DFT results

Task: estimate the PET-OMAD-S (machine-learned potential) result for KCu3S2 (100) [C2/m] (6.6 Å film).
Answer: specific surface energy 0.31 J/m2

Q: What does DFT-r2SCAN give for Si2SnC [P31m]?
A: The E_f is 0.34 eV/atom.

Q: What does RPBE give for ordered Hf0.5Zr0.5O2 (110) [I41/a] (7.1 Å film)?
A: The ionization potential is 5.63 eV.

Q: What does LDA+U give for Cu8O2SeS [F-43m] (remark: doubtful: it includes the strain energy of another functional's geometry)?
A: The enthalpy of mixing ΔH_mix from the P-43m end members Cu4OS and Cu4OSe is 11.16 meV atom⁻¹.

Q: What does DFT-PBEsol give for ordered Si0.5Ge0.25Sn0.25 [Cm]?
A: The E_f is 0.10 eV/atom.

Q: What does PBE+D4 give for a substitutional Al impurity at the B site in lanthanum hexaboride (LaB6) [Pm-3m] (4.17% Al) (remark: doubtful)?
A: The electronic density of states near the Fermi level (within about 0.4 eV) is 0.140 states/eV per atom.

Q: What does PBE+D3(BJ) give for BiSb3SeTe5 [Cm]?
A: The unit cell dimension a is 7.382 Å, the cell length b is 4.262 Å and the c lattice constant is 19.91 Å.

Q: What does DFT-PBEsol give for a substitutional Cl impurity at the B site in YB2C2 [P4/mbm] (1 in 16)?
A: The unit cell dimension a is 5.375 Å, the c lattice constant is 3.578 Å and the lattice volume change on a per-atom basis is 4.234 %.

Q: What does SevenNet-0 (machine-learned potential) give for P substituting for Ge in GeSi7 [P-42m] (under -2.25% of biaxial strain in the (001) plane, 1 in 4)?
A: The substitution energy is -0.38 eV.

Task: estimate the optB86b-vdW result for CsCl-type iron monoaluminide (110) (10.2 Å film).
Answer: E_vac − E_F 4.70 eV

Q: What does DFT-PBEsol give for neutral H at an interstitial site in K2TaNbO6 [P4/mmm] (40-atom cell)?
A: The maximum host-atom displacement is 0.197 Å.

Q: What does HSE06@PBE give for Cd2ZnS2Se (010) [Imm2] (12.2 Å film)?
A: The E_vac − E_CBM is 4.00 eV.

Task: estimate the DFT-PBEsol result for the (010) surface of titanium diarsenide (TiAs2) [Pnnm] (16.4 Å film).
Answer: average distance from each atom to its closest neighbor 2.559 Å, vertical distance between the film's topmost and bottommost nuclei 15.59 Å and shortest interatomic contact 2.474 Å

Task: estimate the DFT-r2SCAN result for wurtzite boron nitride (10-10) (11.0 Å film).
Answer: ionization potential 6.65 eV

Q: What does DFT-r2SCAN give for V substituting for Hf in HfZr4O10 [I4/m] (1 in 4)?
A: The calculated gap between the highest occupied and lowest unoccupied levels is 0.750 eV.

Q: What does DFT-PBE give for a substitutional Ag impurity at the Pt site in MnPt2Ni9 [P2/m] (1 in 4)?
A: The electronic density of states near the Fermi level (within about 0.4 eV) is 1.275 states/eV per atom, the degree of spin polarisation around E_F is -41.66 %, the total magnetic moment per cell is 18.89 μB and the largest atomic spin magnetic moment is 3.330 μB.

Q: What does AM05 give for a substitutional Cd impurity at the Au site in maldonite (Au2Bi) (25% Cd)?
A: The electronic density of states near the Fermi level (within about 0.4 eV) is 0.315 states/eV per atom.

Task: estimate the PBE+D3(BJ) result for a sheet of InScTe3 [Cm] (1 layer).
Answer: average distance from each atom to its closest neighbor 2.881 Å, out-of-plane distance between the outermost atoms 6.951 Å, unit cell dimension a 4.167 Å and cell length b 7.208 Å

Q: What does MACE-MPA-0 (machine-learned potential) give for Ni3RuPt2 [C2/m]?
A: The E_f is 0.02 eV/atom.

Task: estimate the DFT-PBE result for Ta3NbGe2Se2 [C2].
Answer: enthalpy of mixing ΔH_mix from the Imm2 end members Nb2GeSe and Ta2GeSe 1.379 meV atom⁻¹

Task: estimate the DFT-PBEsol result for SnSSe (110) [I41md] (7.9 Å film).
Answer: ionization potential 5.80 eV

Q: What does PET-OMat-S (machine-learned potential) give for neutral Li at an interstitial site in iron diarsenide (FeAs2) [Pnnm] (24-atom cell, As-rich)?
A: The formation energy E_f is 1.03 eV.

Q: What does DFT-PBEsol give for a neutral Ge-site vacancy in β-germanium nitride (28-atom cell)?
A: The total magnetic moment per cell is 4 μB.

Q: What does HSEsol give for ordered W0.5Mo0.5Se2 [Pmma]?
A: The calculated energy band gap is 1.23 eV.
Experiment gives W0.5Mo0.5Se2 (monolayer, P63/mmc) an optical gap of 1.65 eV (monolayer, 12 K, photoluminescence).